DFT-PBE run on hexagonal Hf₆AgBi₂ (P6̄2m) finished: volume = 23 Å³ per atom
MACE-MPA-0 (machine-learned potential) run on tetragonal KNa₂AuO (P4/mmm) finished: volume = 23 Å³ per atom
rigid-ion Morse (force field) run on alpha-cristobalite SiO₂ finished: volume = 13 Å³ per atom; vs experiment: volume = 14.27 Å³/atom (diffraction)
DFT (LDA) run on monoclinic WMo₃TeS₇ (Pm) finished: volume = 18 Å³ per atom